DFT results

We ran HSE06@PBE on an isolated sheet of Ge₂SSe (P2₁/m) (thickness of 3 layers) and found that its calculated minimum direct energy gap is 1.593 eV. Experimentally, bulk Ge2SSe (alloy, Pnma) has a smallest direct gap of 1.38 eV (polarised absorption and photoreflectance).
We ran LDA on a neutral Sb-on-Al antisite (Sb_Al) in AlInAsSb (P3m1) (36-atom simulation cell) and found that its density of states within about 0.4 eV of the Fermi energy is 0.100 states/eV per atom.
When RbCsCl₂ (P4/mmm) is calculated with PBEsol, the stiffness matrix element C33 is 37.57 GPa, the stiffness matrix element C44 is 4.20 GPa, the νH is 0.298, the polycrystalline P-wave velocity is 2.869 km/s, the polycrystalline transverse sound velocity is 1.538 km/s and the Debye temperature from elastic wave velocities is 151.9 K.
We ran PET-OMat-S (machine-learned potential) on Au₂Co₂YAs₂ (Pm) and found that its average volume per atom is 17.2 Å³/atom.
When the (010) Ga₄PAsSb₂ surface (Cm) (4.1 Å thin film) is calculated with PBEsol, the VBM depth below vacuum is 5.07 eV.
When CuZnCd₂Mg₂O₆ (Cm) is calculated with MACE-MPA-0 (machine-learned potential), the bulk modulus K is 103 GPa.
We ran PBEsol on the (112̄0) wurtzite CdTe surface (P6₃mc) (4.6 Å thin film) and found that its VBM depth below vacuum is 5.56 eV. As measured, CdTe (F-43m) has an ionisation energy of 5.9 eV (photoemission threshold).
When a film, in (101̄0) orientation, of Mg₂Ca (~11 Å thick, outermost Ca replaced by Ba) is calculated with PBEsol, the density of states within about 0.2 eV of the Fermi energy is 0.903 states/eV per atom.
When a substitutional F impurity at the C site (F_C) in hexagonal WC (-1.5% biaxial strain in the (0001) plane, 1/18 doping) is calculated with PBEsol, the ΔE_sub is 1.45 eV.
We ran PBEsol on a film, in (110) orientation, of Al₂RhRu (~10 Å thick, outermost Al replaced by Ge) and found that its density of states within about 0.2 eV of the Fermi energy is 0.469 states/eV per atom.
When the (100) ferroelectric orthorhombic HfO₂ surface (5.3 Å thin film) is calculated with PBE, the electron affinity (EA) is 3.13 eV. In experiments on HfO2 (phase not stated), the electron affinity is 2.7 eV.
When the (112̄0) SnGe₂SeTe₂ surface (P3m1) (8.4 Å thin film) is calculated with PBEsol, the calculated band-gap energy is 0.58 eV.